DFT results

Cu5MoO4 (copper molybdenum oxide) in #2 | DFT (r2SCAN) | volume 11.3 Å³ per atom
ZnGaAlAs2S in #31 | hybrid DFT (HSE06) | volume 21.9 Å³ per atom
ZnGa2SiS6 in #5 | r²SCAN+rVV10 | volume 20.8 Å³ per atom
Ag2GeMo2S3 in #6 | r²SCAN+rVV10 | volume 18.0 Å³ per atom
AuCAs in #2 | r²SCAN+rVV10 | volume 16.2 Å³ per atom
HfSbPS6 in #2 | r²SCAN+rVV10 | volume 24.0 Å³ per atom
intermetallic NbCo in #166 | DFT (r2SCAN) | volume 14.1 Å³ per atom
Ca2Fe3IrSi4 in P1 | DFT (r2SCAN) | volume 16.1 Å³ per atom
RbSc(CO3)2 in C2/c | DFT (r2SCAN) | volume 13.3 Å³ per atom
Mg2Fe2Se5 (magnesium iron selenide) in #12 | r²SCAN+rVV10 | volume 23.1 Å³ per atom
Pt2GaB2 in P63/mmc | DFT (r2SCAN) | volume 13.3 Å³ per atom
GeSeS in #14 | r²SCAN+rVV10 | volume 28.1 Å³ per atom
BaPtTe2 (barium platinum telluride) in #127 | DFT (r2SCAN) | volume 31.2 Å³ per atom
Co6Ni2B in P4/mmm | DFT (r2SCAN) | volume 10.7 Å³ per atom
Mn3InAl5 in P4/nmm | DFT (r2SCAN) | volume 15.5 Å³ per atom
intermetallic MgNi6Ga in #123 | DFT (PBEsol) | volume 11.3 Å³ per atom
InCr2BS6 in #12 | r²SCAN+rVV10 | volume 18.9 Å³ per atom
PtWCl6 in P-1 | r²SCAN+rVV10 | volume 23.9 Å³ per atom
CuSc3O5 in P21/m | DFT (r2SCAN) | volume 11.6 Å³ per atom
AgNOF4 in #87 | DFT (r2SCAN) | volume 14.4 Å³ per atom
paramontroseite vanadium dioxide in #62, treated as non-magnetic | r²SCAN+U | volume 10.4 Å³ per atom [measured: VO2 (Pnma): volume = 11.21 Å³/atom (diffraction)]
Sc(AsF6)F2 in P21 | r²SCAN+rVV10 | volume 14.5 Å³ per atom
GaAl(OH)2F4 in Imma | hybrid DFT (HSE06) | volume 12.6 Å³ per atom
Sr2Mg3ZnP4 in C2/m | LAK | volume 22.8 Å³ per atom
intermetallic Mn2FeAl2 in #139 | DFT (r2SCAN) | volume 13.1 Å³ per atom
SrGa2GeN4 in Pc | DFT (r2SCAN) | volume 13.1 Å³ per atom
Ca2NiMoO6 (calcium nickel molybdenum oxide) in #14 | r²SCAN+U | volume 11.4 Å³ per atom
NiCr2ZrO6 in R3 | r²SCAN+U | volume 10.6 Å³ per atom
YInTeSe in #160 | rev-vdW-DF2 | volume 30.8 Å³ per atom
YBiCo2Se5 in P1 | r²SCAN+rVV10 | volume 23.9 Å³ per atom
KBaNbMoO6 in #70 | DFT (r2SCAN) | volume 13.1 Å³ per atom
BaGe2NbN5 in #160 | DFT (r2SCAN) | volume 13.6 Å³ per atom